Calculated properties

formula, space group, case, functional, remark, result, expt.
3R-WS2, -, ε_biax = -1% in the (10-10) plane, GFN1-xTB (tight binding), -, elastic strain energy 1.634 meV per atom; ⟨σ∥⟩ (tension positive) -1.599 GPa, -
rock-salt YSb, Fm-3m, -, DFT-PBEsol, without LO-TO splitting, ω_max(Γ) 170 cm⁻¹, -
alpha-quartz GeO2, P3121, -, DFT (LDA), doubtful, mean nearest-neighbour distance 1.741 Å; average Ge-site bond length (4 nearest neighbors) 1.745 Å, -
zinc-blende BSb, -, -, B3LYP, -, calculated minimum direct band gap 4.227 eV, -
RuCaO2S, "P4/mmm, tetragonal", -, DFT-PBE, -, cell parameter a 3.874 Å; length of lattice vector c 5.032 Å; theoretical density 4.513 g cm⁻³; mean nearest-neighbour distance 2.213 Å, -
Ga2InScO6, "P-3m1, trigonal", -, SevenNet-l3i5+D3(BJ) (machine-learned potential), -, B0 178 GPa, -
Ni2CoRu2Si10, "R3m, rhombohedral", under 12 GPa, DFT (LDA), -, calculated VBM–CBM gap 0.00 eV, -
ordered Hf0.25Zr0.75Se2, "P-3m1, trigonal", ε_biax = +1.6% in the (0001) plane, PET-OMat-S+D3(BJ) (machine-learned potential), without LO-TO splitting, ω_max(Γ) 246 cm⁻¹, -
BiGd2O2, "I4/mmm, tetragonal", -, MACE-MPA-0 (machine-learned potential), -, average volume per atom 21.2 Å³/atom, -
Al2BaB2O7, "R32, rhombohedral", ε_biax = +1.5% in the (0001) plane, DFT-PBEsol, without LO-TO splitting, ω_max(Γ) 1258 cm⁻¹, -
HfAlC2, R-3m, +1% biaxial strain in the (0001) plane, DFT-PBE, -, calculated VBM–CBM gap 0.00 eV, -
Sc3NbN4, Pm-3m, on the lattice of HfSc3N4, PET-OMAD-S (machine-learned potential), -, lowest optical-branch frequency at the BZ center (negative for an imaginary mode) 209.6 cm⁻¹, -
ordered HgSe0.4Te0.6, "C2, monoclinic", ε_biax = +3% in the (001) plane, Stillinger-Weber (force field), -, elastic strain energy 10.28 meV per atom; ⟨σ∥⟩ (tension positive) 1.716 GPa, -
MgSr3O4, "P4/mmm, tetragonal", -, LDA (VWN), -, calculated minimum direct band gap 2.932 eV, -
zinc-blende BP, -, ε_biax = +2.25% in the (001) plane, GFN1-xTB (tight binding), -, calculated minimum direct band gap 2.787 eV, "BP (F-43m): smallest direct gap 4.25 eV (film, photo- and electroreflectance)"
WMoO6, P4mm, -1.5% biaxial strain in the (001) plane, rSCAN, -, calculated VBM–CBM gap 0.32 eV, -
fluorite CaF2, -, uniaxial strain ∥ [001]: -0.5%, PBE+D3(BJ), without LO-TO splitting, ω_max(Γ) 324 cm⁻¹, "unstrained CaF2 (fluorite, Fm-3m): highest zone-centre phonon 320 cm⁻¹ (Raman spectroscopy)"
GeSe, -, "sheet, -3% biaxial strain in its plane", HSEsol, "doubtful: the k-points may have missed a band edge, or a crossing of bands", calculated minimum direct band gap 1.008 eV, -
BiPbFeSr, "I4/mmm, tetragonal", -, DFT-PBEsol, -, cell parameter a 4.449 Å; length of lattice vector c 21.92 Å; theoretical density 8.567 g cm⁻³; mean nearest-neighbour distance 2.958 Å, -
In, "Pm-3m, cubic", -, DFT-PBEsol, -, DOS within ~0.2 eV of EF 0.533 states/eV per atom, -
Te-I, -, -, DFT-r2SCAN, -, Voigt–Reuss–Hill shear modulus 11.45 GPa; VRH Young's modulus 27.84 GPa; elastic stiffness c11 20.76 GPa; elastic stiffness c12 5.35 GPa; elastic stiffness c13 16.80 GPa, "shear modulus 16 GPa (trigonal), Young's modulus 40 GPa (hexagonal), C11 34.4 GPa (single crystal), C12 9 GPa (single crystal, 293 K, ultrasonic), C13 24.9 GPa (trigonal, single crystal, constant electric field)"
VWS4, "P-6m2, hexagonal", -, PBE+D3(BJ), -, total magnetic moment per atom 0.12 μB per atom, -
CuSnAlAs2, Pmmm, -, DFT-r2SCAN, doubtful, density of states at the Fermi level 0.391 states/eV per atom, -
ordered YSc0.5Ga0.5N2, "R-3m, rhombohedral", -, DFT-PBE, -, calculated VBM–CBM gap 0.63 eV, -